{"formula": "C3H20N4S10", "sg": "Fmm2", "xc": "r2SCAN+D3(BJ)", "calculated minimum direct energy gap [eV]": 1.760}
{"formula": "MoO₈WZr", "sg": "Cm", "case": "+1.5% strain along [010], no Poisson relaxation", "xc": "GLLB-SC", "calculated minimum direct energy gap [eV]": 5.051}
{"formula": "AlGaN₄Y₂", "sg": "C2/m", "case": "uniaxial [010] strain of -0.5%", "xc": "DFT (PBEsol)", "calculated minimum direct energy gap [eV]": 1.637}
{"formula": "Pt₃S₃Se₅Sn", "sg": "Pm", "xc": "HSE06+D3(BJ)", "calculated minimum direct energy gap [eV]": 1.355}
{"formula": "Ag₂BaGeS₃Se", "sg": "P2₁", "case": "-3% biaxial strain parallel to (100)", "xc": "hybrid DFT (HSE06)", "calculated minimum direct energy gap [eV]": 1.611, "energy relative to the unstrained structure [meV per atom]": 8.353, "mean in-plane normal stress in the tension-positive convention [GPa]": -1.800}
{"formula": "Al₂Ga₂N₅Sc", "sg": "Imm2", "xc": "hybrid DFT (HSE06)", "calculated minimum direct energy gap [eV]": 3.906}
{"formula": "GeLa₂O₇Ti", "sg": "Cmc2₁", "case": "strained +1.5% in shear between [001] and [100]", "xc": "DFT (r2SCAN)", "calculated minimum direct energy gap [eV]": 3.100}
{"formula": "O₃PbZr", "sg": "R3̄", "case": "+1.5% strain along [0001], no Poisson relaxation", "xc": "hybrid DFT (HSE06)", "remark": "doubtful: it relaxed to a cell whose proportions differ from the given one's by over 8%", "calculated minimum direct energy gap [eV]": 4.907, "harmonic average of the effective mass of holes over crystal directions [m₀]": 0.684, "energy relative to the unstrained structure [meV per atom]": 0.287, "σ_uniaxial (tensile > 0) [GPa]": 0.079}
{"formula": "SSe₂TeZn₄", "sg": "R3m", "xc": "hybrid DFT (HSE06)", "calculated minimum direct energy gap [eV]": 1.393}
{"formula": "Ge₂Mg₃O₆Zn", "sg": "P4mm", "xc": "DFT (LDA)", "calculated minimum direct energy gap [eV]": 2.042}
{"formula": "C₂₂H₁₈N₂O₂S₄", "sg": "P2₁/c", "case": "under an applied pressure of 2 GPa", "xc": "DSH", "calculated minimum direct energy gap [eV]": 2.893}
{"formula": "S₂Se₂Te₂W₃", "sg": "P3m1", "case": "under an applied pressure of 1 GPa", "xc": "HSE06+D3", "calculated minimum direct energy gap [eV]": 2.008, "harmonic average of the effective mass of holes over crystal directions [m₀]": 0.910}
{"formula": "LiBa4Bi3O12", "sg": "Im-3m", "case": "on the lattice of LiBa4Ta3O12", "xc": "GW (G0W0@r2SCAN)", "calculated minimum direct energy gap [eV]": 2.559, "median ħω of optical transitions [eV]": 9.710}
{"formula": "Cu₄GeMg₂S₈Si", "sg": "Amm2", "xc": "DFT (PBEsol)", "calculated minimum direct energy gap [eV]": 0.992}
{"formula": "ordered ZnSe₀.₅Te₀.₅", "sg": "R3m", "xc": "hybrid DFT (HSE06)", "calculated minimum direct energy gap [eV]": 1.581, "measured": "ZnSe0.5Te0.5 (alloy, F-43m): band gap 2.12 eV"}
{"formula": "Bi₂Cd₃MgSb₂Sr₂", "sg": "Cm", "xc": "hybrid DFT (HSE06)", "calculated minimum direct energy gap [eV]": 0.605}
{"formula": "anatase-type O₂Zr", "xc": "DD-r2SCANH", "calculated minimum direct energy gap [eV]": 6.778, "measured": "O2Zr (monoclinic, P21/c): smallest direct gap 5.3 eV (electron energy loss spectroscopy)"}
{"formula": "CH8N4O4S", "sg": "P-1", "xc": "HSE06+D3(BJ)", "calculated minimum direct energy gap [eV]": 7.092}
{"formula": "Pb3HgS3Se", "sg": "R3m", "xc": "hybrid DFT (HSE06)", "calculated minimum direct energy gap [eV]": 1.063}
{"formula": "Cd₂Hg₂MgTe₅", "sg": "Imm2", "xc": "TPSS", "calculated minimum direct energy gap [eV]": 0.474}
{"formula": "C₁₆H₁₁ClO", "sg": "P1", "xc": "rVV10", "calculated minimum direct energy gap [eV]": 2.114}
{"formula": "PbSe₂Sn", "case": "ultrathin sheet", "xc": "HSE06@PBE", "calculated minimum direct energy gap [eV]": 2.240}
{"formula": "Al₃AsInSb₃", "sg": "R3m", "xc": "PBE0", "calculated minimum direct energy gap [eV]": 1.602}
{"formula": "titanite-type CaGe₂O₅", "sg": "C2/c", "case": "strained +3.6% in shear between [100] and [010]", "xc": "PBEsol0", "calculated minimum direct energy gap [eV]": 5.298}
{"formula": "ordered GaSe₀.₅S₀.₅", "sg": "R3m", "xc": "rev-vdW-DF2", "calculated minimum direct energy gap [eV]": 1.026}
{"formula": "Mo₃S₆Se₂W", "sg": "Imm2", "case": "under an applied pressure of 1 GPa", "xc": "hybrid DFT (HSE06)", "calculated minimum direct energy gap [eV]": 1.518}
{"formula": "F₂H₃NOSSi", "sg": "P1̄", "case": "under an applied pressure of 0.5 GPa", "xc": "B1WC", "calculated minimum direct energy gap [eV]": 7.149}
{"formula": "Na₂Rb₂SeTe", "sg": "Imma", "xc": "r2SCANh", "calculated minimum direct energy gap [eV]": 3.013}
{"formula": "AuH₆LiRb₂", "sg": "I4/mmm", "xc": "hybrid DFT (HSE06)", "calculated minimum direct energy gap [eV]": 3.610}
{"formula": "C₁₄H₁₀Br₂", "sg": "P2₁/c", "case": "under an applied pressure of 0.5 GPa", "xc": "DFT (LDA)", "calculated minimum direct energy gap [eV]": 3.308}
{"formula": "S₃Y₂", "sg": "Fddd", "xc": "PBE0", "calculated minimum direct energy gap [eV]": 3.508, "median ħω of optical transitions [eV]": 7.631, "measured": "S3Y2 (monoclinic, P21/m): band gap 2.58 eV"}
{"formula": "GaLa₂N₆Sc₃", "sg": "Pm", "case": "fixed Y₂Sc₃GaN₆ cell", "xc": "evGW@r2SCAN", "calculated minimum direct energy gap [eV]": 0.474}